Calculated properties

Compound; Space group; System; expt.; Theory; Remark; Result
CMn2Mo; Pnma; -; -; r2SCAN; -; "elastic shear modulus 98 GPa; E-modulus 249 GPa"
Cr6Pt; I4/mmm; -; -; r2SCAN; -; "crystallographic density Dx 8.86 g cm⁻³; energy above the lowest-energy combination of other phases 100 meV atom⁻¹; E_coh 3.84 eV per atom; DOS at EF 0.46 per eV per atom"
In2MoO5; P1; -; -; r2SCAN+U; the magnetic order is undecided; net magnetic moment μ 0.25 Bohr magnetons per atom
boron sulfide(110) surface; I2_13; -; -; r2SCAN; may be polar; specific surface energy 0.19 J m-2
GaGeMn6; I-4m2; -; -; PBEsol; -; "elastic shear modulus 69 GPa; E-modulus 182 GPa"
PdSiV(001) surface; Pnma; -; -; r2SCAN; -; specific surface energy 2.08 J m-2
β-B2O3; Cmc21; compare: structure; "B2O3 (P3121): volume = 9.05 Å³/atom (diffraction); B2O3 (phase not stated): formation enthalpy = -1263.6 kJ/mol (298 K)"; PBEsol; -; "PBEsol equilibrium volume 7.48 A^3/atom; energy of formation ΔEf (GGA-PBEsol) -2.456 eV per atom"
CsFe3O6Sr; P2_1; -; -; r2SCAN+U; -; B0 60 GPa
CoN5Ti2Y2; Cm; -; -; r2SCAN; -; "crystallographic density Dx 5.92 g cm⁻³; energy above the lowest-energy combination of other phases 46 meV atom⁻¹; E_coh 6.18 eV per atom; DOS at EF 0.01 per eV per atom"
AsCr2P(001) surface; Pmmn; -; -; r2SCAN; -; E_vac − EF 5.40 eV
F6InRh(01-12) surface; R-3; -; -; r2SCAN; -; E_vac − E_VBM 7.78 eV
Ag(BF4)F; P4/n; -; volume = 12.86 Å³/atom (diffraction); r2SCAN; -; cell volume per atom 12.6 A^3/atom
niobium dioxyfluoride; R3; -; -; r2SCAN; -; net magnetic moment μ 0.00 Bohr magnetons per atom
AgBi2GaO5; Pc; -; -; r2SCAN+rVV10; -; net magnetic moment μ 0.00 Bohr magnetons per atom
antimony(III) telluride; Pnma; -; Sb2Te3 (R-3m): shear modulus = 18 GPa (polycrystal, 300 K, resonant ultrasound), Young's modulus = 45 GPa (polycrystal, 300 K, resonant ultrasound); r2SCAN+rVV10; -; "elastic shear modulus 9 GPa; E-modulus 23 GPa"
Cs4S5W; P2_1/m; -; -; r2SCAN; -; r2SCAN electronic dielectric constant 4.19